Computed values

PET-OMat-S (machine-learned potential) run on WRuNi2 [I-4m2, No. 119] finished: volume = 12.9 Å³/atom
r²SCAN0 run on Ra2TeH2 [I4/mmm, No. 139] finished: volume = 29.3 Å³/atom
PBEsol run on FePtMn6 [P-6m2, No. 187] finished: volume = 10.9 Å³/atom
PBEsol run on ZnWO4 [I4_1/a, No. 88] finished: volume = 10.9 Å³/atom [experiment: ZnWO4 (P2/c): volume 11.03 Å³/atom (diffraction)]
SevenNet-l3i5 (machine-learned potential) run on trirutile Cr2TeO6 finished: volume = 10.9 Å³/atom [experiment: volume 10.35 Å³/atom (diffraction)]
SevenNet-l3i5 (machine-learned potential) run on Ti4GeC2S [Amm2, No. 38] finished: volume = 12.9 Å³/atom
SevenNet-l3i5 (machine-learned potential) run on NiAu2Zn2 [C2/m, No. 12] finished: volume = 15.3 Å³/atom
r²SCAN+rVV10 run on GeI2 [P-3m1] finished: volume = 35.7 Å³/atom [experiment: GeI2 (P-6m2): volume 32.94 Å³/atom (diffraction)]
PBEsol run on Fr3Ag3Sb2 [R-3m, No. 166] finished: volume = 37.0 Å³/atom
PET-OMat-S (machine-learned potential) run on MnPd2Pt2Zn3 [Pmmm, No. 47] finished: volume = 14.7 Å³/atom
SevenNet-l3i5 (machine-learned potential) run on Hf4NbN5 [I4/m, No. 87] finished: volume = 11.5 Å³/atom
r²SCAN run on PdPt5B4 [C2, No. 5] finished: volume = 12.3 Å³/atom